DFT results

1. ZrMoCoSi2 (space group I-4m2, No. 119): LAK (remark: doubtful: it includes the strain energy of another functional's geometry) formation energy from the elements -0.37 eV per atom
2. ordered Sn0.25Si0.25Ge0.5 (space group P3m1, No. 156), at 1.5 GPa: PBE density of electronic states g(E) within roughly 0.2 eV on either side of the Fermi level 0.085 states/eV per atom
3. YCo3 (space group R-3m, No. 166), -2.4% biaxial strain in the (0001) plane: PBEsol density of electronic states g(E) within roughly 0.4 eV on either side of the Fermi level 1.324 states/eV per atom, spin polarization near the Fermi level -49.12 %, max. atomic spin moment m_s 1.301 μB, mean biaxial stress (tension positive) -6.054 GPa; vs measured: unstrained YCo3 (R-3m): ordered moment = 0.65 μB (for Co, 50 K, neutron powder diffraction)
4. Zr2N2ClBr (space group Pmm2, No. 25), +0.8% biaxial strain in the (001) plane: PBE+D3(BJ) static relative permittivity 18.3
5. ordered Mg0.5Zn0.5O (space group Cm, No. 8), Cm order with 44% unlike pairs: HSE06 calculated band gap 3.59 eV; vs measured: Mg0.5Zn0.5O (alloy): band gap = 4.5 eV (film)
6. Cs2AgCrCl6 (space group P-3m1), +2% uniaxial strain along [11-20], other dimensions held: HSE06 calculated band gap 3.09 eV
7. VMo2CrN4 (space group P-6m2, No. 187), +5.4% shear strain between [11-20] and [0001]: PET-OMAD-S (machine-learned potential) strain energy per atom 20.11 meV atom⁻¹, shear stress component 13.18 GPa
8. YFe2CoH6 (space group Amm2, No. 38): PBEsol (remark: doubtful: it includes the strain energy of another functional's geometry) formation energy from the elements -0.17 eV per atom
9. α-SnO (space group P4/nmm), +1.5% biaxial strain in the (001) plane: LDA strain energy per atom 4.101 meV atom⁻¹, mean biaxial stress (tension positive) 2.713 GPa
10. Bi2Te3 (space group R-3m), -1% biaxial strain in the (0001) plane: PBE+D3(BJ) average electron effective mass 0.09 m_0; vs measured: unstrained Bi2Te3 (tetradymite, R-3m): electron mass = 0.58 m_e (density-of-states)
11. Li2Co3NbO8 (space group P6_3mc, No. 186), +1.2% uniaxial strain along [11-20]: PBE (remark: doubtful) average electron effective mass 4.55 m_0
12. ordered RuGe0.75Sn0.25 (space group R3, No. 146): HSE06 (remark: doubtful: the step to a band edge, which was taken from another method's bands, may not hold here) calculated band gap 0.54 eV
13. Fe3C (space group Pnma, No. 62): PBEsol net magnetic moment μ 1.30 Bohr magnetons per atom; vs measured: saturation moment per atom = 1.2 μB (cementite, 291 K, average per Fe atom at 18 C)
14. Pb3Cd2S3Se2 (space group R3m, No. 160): PET-OMat-S (machine-learned potential) formation energy from the elements -0.51 eV per atom
15. Sn3N4 (space group P31c, No. 159): PET-MAD-S 1.6 (machine-learned potential) (remark: without LO-TO splitting) highest optical phonon frequency at Γ 751 cm^-1
16. HgMg5Se2Te4 (space group P3m1, No. 156): PBEsol volume 31.3 A^3/atom
17. LiBiSeTe (space group Pmn21): PBEsol a 4.462 Å, b-axis length 11.51 Å, cell parameter along the c axis 4.174 Å, calculated density 6.545 g/cc, ⟨d_NN⟩ 2.710 Å, minimum first-shell distance around Bi 2.810 Å
18. La2Mn3Ir3Ge4 (space group P2/m, No. 10), -1.5% biaxial strain in the (001) plane: PBEsol a 5.382 Å, b-axis length 7.559 Å, cell parameter along the c axis 5.529 Å, calculated density 10.98 g/cc, ⟨d_NN⟩ 2.563 Å, minimum first-shell distance around Ge 2.408 Å
19. hcp Hf (space group P63/mmc), -0.75% biaxial strain in the (10-10) plane: PET-OMAD-S (machine-learned potential) volume 21.5 A^3/atom; vs measured: unstrained Hf (P63/mmc): volume = 22.38 Å³/atom (diffraction)
20. TiRuV4W2O20 (space group Pm, No. 6), +1.2% uniaxial strain along [001]: PET-OMAD-S (machine-learned potential) volume 15.5 A^3/atom
21. In4N3Cl3, 2D sheet: PBE (remark: doubtful) reciprocal of the direction-averaged inverse hole effective mass 0.200 m_0
22. Li2InSn (space group Fm-3m, No. 225), at 4 GPa: PBEsol lowest Γ-point phonon frequency excluding acoustic modes (imaginary reported as negative) 97.83 cm^-1
23. MoSTe (space group F-43m, No. 216): PBE calculated density 6.169 g/cc, ⟨d_NN⟩ 2.532 Å, a 10.32 Å, average nearest-neighbor distance at the 3-coordinate Mo site 2.367 Å
24. Si2C3 (space group R-3m, No. 166): rVV10 density of electronic states g(E) within roughly 0.2 eV on either side of the Fermi level 0.205 states/eV per atom
25. HgIn2S4 (space group P-42m, No. 111): PET-OMAD-S+D3(BJ) (machine-learned potential) formation energy from the elements -0.54 eV per atom
26. Ru2NiAg (space group R-3m, No. 166): PET-OMat-S (machine-learned potential) C44 63.76 GPa, Poisson's ratio (Voigt–Reuss–Hill average) 0.312, longitudinal sound velocity v_l (polycrystalline) 5.325 km/s, shear sound speed (polycrystalline) 2.785 km/s, Debye temperature from elastic constants 384.8 K
27. Tl3AsS3 (space group R3m): MACE-MPA-0 (machine-learned potential) formation energy from the elements -0.32 eV per atom
28. Ga2AlAs3 (space group R3, No. 146): PBE volume 23.7 A^3/atom
29. CaZnMnO4 (space group I4mm, No. 107): PBEsol (remark: doubtful) average electron effective mass 0.39 m_0
30. Mo2S2SeTe (space group P3m1, No. 156), +1% uniaxial strain along [0001]: PBE+D3(BJ) lowest Γ-point phonon frequency excluding acoustic modes (imaginary reported as negative) 31.15 cm^-1
31. Ga3PAsSb (space group Cm, No. 8): PBEsol volume 23.6 A^3/atom
32. Cd2ZnF6 (space group Immm, No. 71): rev-vdW-DF2 volume 12.5 A^3/atom